Computed values

Within Boltzmann equation in r2SCAN+rVV10, CdZnTe<sub>2</sub> (space group I-42d, #122) is found to have a share of the lattice thermal conductivity that is tunnelling between modes at 300 K by the Boltzmann equation in r2SCAN of 2.00 %, a ratio of the best direction's lattice thermal conductivity to the worst's at 300 K by the Boltzmann equation in r2SCAN of 1.09, a lattice thermal conductivity in its worst direction at 300 K by the Boltzmann equation in r2SCAN of 5.08 W/(m K), a mean width of the phonons, as a share of their frequency, at 300 K by the Boltzmann equation in r2SCAN of 1.50 % and a mean lattice thermal conductivity in r2SCAN with dispersion forces at 300 K of 5.38 W/(m K). Measurements on Cd0.5Zn0.5Te (alloy, F-43m) find a thermal conductivity of 2.473 W/(m K) (295 K, photopyroelectric diffusivity and effusivity).

spinel Y<sub>2</sub>CdSe<sub>4</sub> was studied in Boltzmann equation in r2SCAN+rVV10, where its share of the lattice thermal conductivity that is tunnelling between modes at 300 K by the Boltzmann equation in r2SCAN equals 5.58 %, its ratio of the best direction's lattice thermal conductivity to the worst's at 300 K by the Boltzmann equation in r2SCAN equals 1.00, its lattice thermal conductivity in its worst direction at 300 K by the Boltzmann equation in r2SCAN equals 3.61 W/(m K), its mean width of the phonons, as a share of their frequency, at 300 K by the Boltzmann equation in r2SCAN equals 1.70 %, its mean lattice thermal conductivity at 300 K by the Boltzmann equation in r2SCAN equals 3.61 W/(m K) and its mean lattice thermal conductivity in r2SCAN with dispersion forces at 300 K in grains of 50 nm equals 1.6 W/(m K).

Within Boltzmann equation in r2SCAN+rVV10, Ba3TaP3O (space group Pnma) is found to have a share of the lattice thermal conductivity that is tunnelling between modes at 300 K by the Boltzmann equation in r2SCAN of 5.57 %, a ratio of the best direction's lattice thermal conductivity to the worst's at 300 K by the Boltzmann equation in r2SCAN of 1.53, a lattice thermal conductivity in its worst direction at 300 K by the Boltzmann equation in r2SCAN of 1.79 W/(m K), a mean width of the phonons, as a share of their frequency, at 300 K by the Boltzmann equation in r2SCAN of 2.13 % and a mean lattice thermal conductivity at 300 K by the Boltzmann equation in r2SCAN of 2.33 W/(m K).

Ru2Ge3 (space group Pbcn) was studied in Boltzmann equation in r2SCAN, where its share of the lattice thermal conductivity that is tunnelling between modes at 300 K by the Boltzmann equation in r2SCAN equals 20.62 %, its ratio of the lattice thermal conductivity in r2SCAN at 300 K in the best direction to that in the worst equals 1.35, its lattice thermal conductivity in r2SCAN at 300 K in the worst direction equals 2.37 W/(m K), its mean width of the phonons, as a share of their frequency, in r2SCAN at 300 K equals 1.6 % and its mean lattice thermal conductivity at 300 K by the Boltzmann equation in r2SCAN equals 2.71 W/(m K).

Mg<sub>2</sub>PN<sub>3</sub> (space group Cmc2<sub>1</sub>, #36) was studied in Boltzmann equation in r2SCAN, where its share of the lattice thermal conductivity that is tunnelling between modes at 300 K by the Boltzmann equation in r2SCAN equals 1.45 %, its ratio of the best direction's lattice thermal conductivity to the worst's at 300 K by the Boltzmann equation in r2SCAN equals 1.43, its lattice thermal conductivity in its worst direction at 300 K by the Boltzmann equation in r2SCAN equals 22.40 W/(m K), its mean width of the phonons, as a share of their frequency, at 300 K by the Boltzmann equation in r2SCAN equals 0.90 % and its mean lattice thermal conductivity in r2SCAN at 300 K equals 27.8 W/(m K).

Within Boltzmann equation in r2SCAN, CdGeAsP (space group I212121) is found to have a share of the lattice thermal conductivity that is tunnelling between modes at 300 K by the Boltzmann equation in r2SCAN of 0.75 %, a ratio of the best direction's lattice thermal conductivity to the worst's at 300 K by the Boltzmann equation in r2SCAN of 1.10, a lattice thermal conductivity in its worst direction at 300 K by the Boltzmann equation in r2SCAN of 7.85 W/(m K), a mean width of the phonons, as a share of their frequency, at 300 K by the Boltzmann equation in r2SCAN of 1.04 % and a mean lattice thermal conductivity in r2SCAN at 300 K of 8.3 W/(m K).

ZrSnO<sub>3</sub> (space group R-3, #148) was studied in Boltzmann equation in r2SCAN+rVV10, where its share of the lattice thermal conductivity that is tunnelling between modes at 300 K by the Boltzmann equation in r2SCAN equals 1.86 %, its mean width of the phonons, as a share of their frequency, at 300 K by the Boltzmann equation in r2SCAN equals 2.10 % and its mean lattice thermal conductivity in r2SCAN with dispersion forces at 300 K equals 10.8 W/(m K).

Within Boltzmann equation in r2SCAN, GaAl3N4 (space group Cm) is found to have a share of the lattice thermal conductivity that is tunnelling between modes at 300 K by the Boltzmann equation in r2SCAN of 0.00 %, a ratio of the best direction's lattice thermal conductivity to the worst's at 300 K by the Boltzmann equation in r2SCAN of 1.41, a lattice thermal conductivity in its worst direction at 300 K by the Boltzmann equation in r2SCAN of 122.75 W/(m K), a mean width of the phonons, as a share of their frequency, at 300 K by the Boltzmann equation in r2SCAN of 0.30 % and a mean lattice thermal conductivity in r2SCAN at 300 K of 145.0 W/(m K).

BaGe<sub>2</sub>O<sub>5</sub> (space group Cmce, #64) was studied in Boltzmann equation in r2SCAN+rVV10, where its share of the lattice thermal conductivity that is tunnelling between modes at 300 K by the Boltzmann equation in r2SCAN equals 6.00 %, its ratio of the best direction's lattice thermal conductivity to the worst's at 300 K by the Boltzmann equation in r2SCAN equals 2.67, its lattice thermal conductivity in its worst direction at 300 K by the Boltzmann equation in r2SCAN equals 2.85 W/(m K), its mean width of the phonons, as a share of their frequency, at 300 K by the Boltzmann equation in r2SCAN equals 1.50 % and its mean lattice thermal conductivity at 300 K by the Boltzmann equation in r2SCAN equals 5.54 W/(m K).

Within Boltzmann equation in r2SCAN+rVV10, CuZnAuSiTe4 (space group I-4) is found to have a share of the lattice thermal conductivity that is tunnelling between modes at 300 K by the Boltzmann equation in r2SCAN of 8.40 %, a ratio of the best direction's lattice thermal conductivity to the worst's at 300 K by the Boltzmann equation in r2SCAN of 1.42, a lattice thermal conductivity in its worst direction at 300 K by the Boltzmann equation in r2SCAN of 0.82 W/(m K), a mean width of the phonons, as a share of their frequency, at 300 K by the Boltzmann equation in r2SCAN of 3.53 % and a mean lattice thermal conductivity at 300 K by the Boltzmann equation in r2SCAN of 1.05 W/(m K).

La<sub>6</sub>MoO<sub>12</sub> (space group R-3, #148) was studied in Boltzmann equation in r2SCAN, where its share of the lattice thermal conductivity that is tunnelling between modes at 300 K by the Boltzmann equation in r2SCAN equals 14.91 %, its ratio of the best direction's lattice thermal conductivity to the worst's at 300 K by the Boltzmann equation in r2SCAN equals 1.25, its lattice thermal conductivity in its worst direction at 300 K by the Boltzmann equation in r2SCAN equals 2.73 W/(m K), its mean width of the phonons, as a share of their frequency, at 300 K by the Boltzmann equation in r2SCAN equals 3.35 % and its mean lattice thermal conductivity at 300 K by the Boltzmann equation in r2SCAN equals 2.96 W/(m K).

Within Boltzmann equation in r2SCAN, Zn<sub>2</sub>Sn<sub>2</sub>AsP<sub>3</sub> (space group C2, #5) is found to have a share of the lattice thermal conductivity that is tunnelling between modes at 300 K by the Boltzmann equation in r2SCAN of 0.27 %, a ratio of the best direction's lattice thermal conductivity to the worst's at 300 K by the Boltzmann equation in r2SCAN of 1.11, a lattice thermal conductivity in its worst direction at 300 K by the Boltzmann equation in r2SCAN of 24.44 W/(m K), a mean width of the phonons, as a share of their frequency, at 300 K by the Boltzmann equation in r2SCAN of 0.62 % and a mean lattice thermal conductivity in r2SCAN at 300 K of 25.6 W/(m K). Measurements on ZnSnP1.5As0.5 (alloy, I-42d) find a thermal conductivity of 2.2 W/(m K) (300 K, flash thermal diffusivity).

Within Boltzmann equation in r2SCAN+D4, HfS<sub>3</sub> (space group P2<sub>1</sub>/m, #11) is found to have a share of the lattice thermal conductivity that is tunnelling between modes at 300 K by the Boltzmann equation in r2SCAN of 0.73 %, a mean lattice thermal conductivity at 300 K by the Boltzmann equation in r2SCAN of 12.52 W/(m K), a mean width of the phonons, as a share of their frequency, in r2SCAN with dispersion forces at 300 K of 1.3 %, a lattice thermal conductivity in its worst direction at 300 K by the Boltzmann equation in r2SCAN of 1.32 W/(m K) and a ratio of the lattice thermal conductivity in r2SCAN with dispersion forces at 300 K in the best direction to that in the worst of 19.0.

Within Boltzmann equation in r2SCAN, Mg<sub>2</sub>Si<sub>2</sub>AsP<sub>3</sub> (space group C2, #5) is found to have a share of the lattice thermal conductivity that is tunnelling between modes at 300 K by the Boltzmann equation in r2SCAN of 0.53 %, a ratio of the best direction's lattice thermal conductivity to the worst's at 300 K by the Boltzmann equation in r2SCAN of 1.21, a lattice thermal conductivity in its worst direction at 300 K by the Boltzmann equation in r2SCAN of 18.42 W/(m K), a mean width of the phonons, as a share of their frequency, at 300 K by the Boltzmann equation in r2SCAN of 0.62 % and a mean lattice thermal conductivity in r2SCAN at 300 K of 19.9 W/(m K).

Within Boltzmann equation in r2SCAN+rVV10, CdAlBiTe (space group R3m, #160) is found to have a share of the lattice thermal conductivity that is tunnelling between modes at 300 K by the Boltzmann equation in r2SCAN of 1.00 %, a ratio of the best direction's lattice thermal conductivity to the worst's at 300 K by the Boltzmann equation in r2SCAN of 1.13, a lattice thermal conductivity in its worst direction at 300 K by the Boltzmann equation in r2SCAN of 5.76 W/(m K), a mean width of the phonons, as a share of their frequency, at 300 K by the Boltzmann equation in r2SCAN of 1.10 % and a mean lattice thermal conductivity at 300 K by the Boltzmann equation in r2SCAN of 6.25 W/(m K).

Within Boltzmann equation in r2SCAN, In<sub>2</sub>Ga<sub>4</sub>O<sub>9</sub> (space group P-3c1, #165) is found to have a share of the lattice thermal conductivity that is tunnelling between modes at 300 K by the Boltzmann equation in r2SCAN of 10.04 %, a ratio of the best direction's lattice thermal conductivity to the worst's at 300 K by the Boltzmann equation in r2SCAN of 1.37, a mean width of the phonons, as a share of their frequency, at 300 K by the Boltzmann equation in r2SCAN of 2.33 % and a mean lattice thermal conductivity at 300 K by the Boltzmann equation in r2SCAN of 7.13 W/(m K).

Within Boltzmann equation in r2SCAN, Cs<sub>2</sub>SiAs<sub>2</sub> (space group Ibam, #72) is found to have a share of the lattice thermal conductivity that is tunnelling between modes at 300 K by the Boltzmann equation in r2SCAN of 6.19 %, a ratio of the best direction's lattice thermal conductivity to the worst's at 300 K by the Boltzmann equation in r2SCAN of 5.49, a lattice thermal conductivity in its worst direction at 300 K by the Boltzmann equation in r2SCAN of 0.39 W/(m K), a mean width of the phonons, as a share of their frequency, at 300 K by the Boltzmann equation in r2SCAN of 3.02 %, a mean lattice thermal conductivity at 300 K by the Boltzmann equation in r2SCAN of 1.03 W/(m K) and a mean lattice thermal conductivity in r2SCAN at 300 K in grains of 50 nm of 0.8 W/(m K).

rhombohedral HoOF was studied in Boltzmann equation in r2SCAN, where its share of the lattice thermal conductivity that is tunnelling between modes at 300 K by the Boltzmann equation in r2SCAN equals 5.00 %, its ratio of the best direction's lattice thermal conductivity to the worst's at 300 K by the Boltzmann equation in r2SCAN equals 1.47, its lattice thermal conductivity in its worst direction at 300 K by the Boltzmann equation in r2SCAN equals 5.12 W/(m K), its mean width of the phonons, as a share of their frequency, at 300 K by the Boltzmann equation in r2SCAN equals 2.90 % and its mean lattice thermal conductivity in r2SCAN at 300 K equals 6.71 W/(m K).

CuZn<sub>3</sub>InS<sub>5</sub> (space group P1, #1) was studied in Boltzmann equation in r2SCAN, where its share of the lattice thermal conductivity that is tunnelling between modes at 300 K by the Boltzmann equation in r2SCAN equals 1.75 %, its ratio of the best direction's lattice thermal conductivity to the worst's at 300 K by the Boltzmann equation in r2SCAN equals 1.15, its lattice thermal conductivity in its worst direction at 300 K by the Boltzmann equation in r2SCAN equals 11.18 W/(m K), its mean width of the phonons, as a share of their frequency, at 300 K by the Boltzmann equation in r2SCAN equals 1.91 % and its mean lattice thermal conductivity in r2SCAN at 300 K equals 11.9 W/(m K).

Within Boltzmann equation in r2SCAN+rVV10, MgCd3Te4 (space group P-43m) is found to have a share of the lattice thermal conductivity that is tunnelling between modes at 300 K by the Boltzmann equation in r2SCAN of 2.00 %, a ratio of the best direction's lattice thermal conductivity to the worst's at 300 K by the Boltzmann equation in r2SCAN of 1.00, a lattice thermal conductivity in its worst direction at 300 K by the Boltzmann equation in r2SCAN of 4.19 W/(m K), a mean width of the phonons, as a share of their frequency, at 300 K by the Boltzmann equation in r2SCAN of 1.80 % and a mean lattice thermal conductivity in r2SCAN with dispersion forces at 300 K of 4.19 W/(m K).

Within Boltzmann equation in r2SCAN, ε-In<sub>2</sub>S<sub>3</sub> is found to have a share of the lattice thermal conductivity that is tunnelling between modes at 300 K by the Boltzmann equation in r2SCAN of 6.00 %, a ratio of the best direction's lattice thermal conductivity to the worst's at 300 K by the Boltzmann equation in r2SCAN of 1.25, a lattice thermal conductivity in its worst direction at 300 K by the Boltzmann equation in r2SCAN of 3.51 W/(m K), a mean width of the phonons, as a share of their frequency, at 300 K by the Boltzmann equation in r2SCAN of 3.00 %, a mean lattice thermal conductivity at 300 K by the Boltzmann equation in r2SCAN of 3.81 W/(m K) and a mean lattice thermal conductivity in r2SCAN at 300 K in grains of 20 nm of 1.58 W/(m K).

Co<sub>2</sub>FeO<sub>4</sub> (space group Imma, #74) was studied in Boltzmann equation in r2SCAN, where its share of the lattice thermal conductivity that is tunnelling between modes at 300 K by the Boltzmann equation in r2SCAN equals 1.38 % and its mean width of the phonons, as a share of their frequency, at 300 K by the Boltzmann equation in r2SCAN equals 1.29 %.

NaCl-type BaPo was studied in Boltzmann equation in r2SCAN, where its share of the lattice thermal conductivity that is tunnelling between modes at 300 K by the Boltzmann equation in r2SCAN equals 1.00 %, its ratio of the best direction's lattice thermal conductivity to the worst's at 300 K by the Boltzmann equation in r2SCAN equals 1.00, its lattice thermal conductivity in its worst direction at 300 K by the Boltzmann equation in r2SCAN equals 5.60 W/(m K), its mean width of the phonons, as a share of their frequency, at 300 K by the Boltzmann equation in r2SCAN equals 1.10 % and its mean lattice thermal conductivity in r2SCAN at 300 K equals 5.6 W/(m K).

beta-Li<sub>3</sub>TaO<sub>4</sub> (space group C2/c, #15) was studied in Boltzmann equation in r2SCAN, where its share of the lattice thermal conductivity that is tunnelling between modes at 300 K by the Boltzmann equation in r2SCAN equals 22.74 %, its ratio of the best direction's lattice thermal conductivity to the worst's at 300 K by the Boltzmann equation in r2SCAN equals 1.08, its lattice thermal conductivity in r2SCAN at 300 K in the worst direction equals 2.87 W/(m K), its mean width of the phonons, as a share of their frequency, at 300 K by the Boltzmann equation in r2SCAN equals 4.33 % and its mean lattice thermal conductivity at 300 K by the Boltzmann equation in r2SCAN equals 2.95 W/(m K).